With BEEF-vdW, we obtain for GdPd [Cmcm] a Gd spin moment of 6.96 Bohr magnetons. With G0W0 from r2SCAN with spin-orbit coupling, we obtain for FeOCl [Pmmn] (geometry from r2SCAN+U with rVV10 dispersion) a theoretical energy gap of 2.51 eV. In experiments on it, the band gap is 1.9 eV. With r2SCAN0, we obtain for Tl6SeI4 [P4/mnc] a ΔEf of -0.75 eV atom⁻¹. As measured, it has a formation enthalpy of -609.7 kJ/mol, or -0.5745 eV/atom (298 K, EMF). Calculations on HoN [Fm-3m] with optB86b-vdW yield a mean atomic volume of 14.2 A^3/atom. Measurements on it find a volume of 14.44 Å³/atom (diffraction). Calculations on Ca4GdO(BO3)3 [Cm] with revPBE yield a ΔEf of -2.84 eV atom⁻¹. Calculations on epsilon-Cu3Sn [Cmcm] with DFT (LDA) yield a cell length a of 5.383 Å, a unit cell dimension b of 47.263 Å and a unit-cell parameter c of 4.196 Å. Measurements on Cu3Sn (Cmcm) find a = 5.521, b = 47.781, c = 4.334 Å (293 K, diffraction, on the paper's own axes). With r2SCAN0, we obtain for olivine-type LiNiPO4 a ΔEf of -2.45 eV atom⁻¹. Calculations on YCo3B2 [P6/mmm] with vdW-DF-cx yield a longitudinal sound velocity of 7.27 km s⁻¹, a transverse elastic wave velocity of 4.19 km s⁻¹ and a Debye characteristic temperature of 629 K. In the lab, it shows a Debye temperature of 573 K (calorimetric, specific heat). With DFT (LDA), we obtain for C11b MoSi2 a bulk modulus K of 227 GPa. When it is measured, the bulk modulus is 193.5 GPa (tetragonal, sample density 6.041 g/cm3, about 97% dense). With B3LYP, we obtain for BiTeI [P3m1] (remark: it relaxed far from the starting structure) a cell length a of 4.501 Å and a unit-cell parameter c of 10.710 Å. As measured, it has a = 4.31, c = 6.83 Å (CdI2 type (C6)). Calculations on orthorhombic GeS [Pnma] (after r2SCAN+rVV10 structural relaxation) with HISS yield a theoretical smallest direct band-gap energy Eg,dir of 1.94 eV. In experiments on it, the smallest direct gap is 1.6 eV (single crystal, room-temperature absorption). Calculations on GaP with DFT-PBEsol yield a highest Γ phonon frequency (with NAC) of 389 cm⁻¹ and an ωLO(q → 0) of 389 cm⁻¹. Measurements on it find a zone-centre LO phonon of 402 cm⁻¹ (zincblende, 298 K). Calculations on Sn2P2Se6 [P21/c] with vdW-DF-cx yield a ΔEf of -0.24 eV atom⁻¹. With LAK, we obtain for skutterudite EuOs4Sb12 a mean atomic volume of 25.4 A^3/atom. Calculations on Mo2BC [Cmcm] with rVV10 yield a cell length a of 3.125 Å, a unit cell dimension b of 17.600 Å and a unit-cell parameter c of 3.090 Å. Calculations on monoclinic MgWO4 with PBE0 yield a mean atomic volume of 10.9 A^3/atom. Measurements on it find a volume of 10.98 Å³/atom (diffraction). Calculations on EuPd2Si2 [I4/mmm] with r2SCAN+D3 (remark: in its own antiferromagnetic order) yield a net spin moment of 0.00 μ_B/atom. Calculations on alpha-Bi2Te3 with r2SCAN+D4 yield a theoretical smallest direct band-gap energy Eg,dir of 0.76 eV. Experiment gives it a smallest direct gap of 0.18 eV. With r2SCANh, we obtain for olivine-type BeAl2O4 a cell length a of 9.376 Å, a unit cell dimension b of 5.458 Å and a unit-cell parameter c of 4.410 Å. When it is measured, a = 9.396, b = 5.471, c = 4.424 Å (298 K, diffraction, on the paper's own axes). With r2SCAN+rVV10, we obtain for pyrochlore Yb2Ti2O7 a ΔEf of -3.52 eV atom⁻¹. With revPBE, we obtain for diaspore (AlO(OH)) a ΔEf of -2.11 eV atom⁻¹. Measurements on it find a formation enthalpy of -1001.3 kJ/mol (diaspore, 298.15 K). With GLLB-SC, we obtain for elpasolite Cs2AgBiBr6 (after r2SCAN+rVV10 structural relaxation) a theoretical smallest direct band-gap energy Eg,dir of 3.40 eV. In the lab, Cs2AgBiBr6 (Fm-3m) shows a smallest direct gap of 2.5 eV (film, optical absorption). With DFT-r2SCAN, we obtain for FeB-type YPt [Pnma] a ΔEf of -1.37 eV atom⁻¹. In experiments on it, the formation enthalpy is -208 kJ/mol (powder, direct synthesis calorimetry at 1473 K). With vdW-DF-cx, we obtain for LaFe4Sb12 [Im-3] a net spin moment of 0.05 μ_B/atom.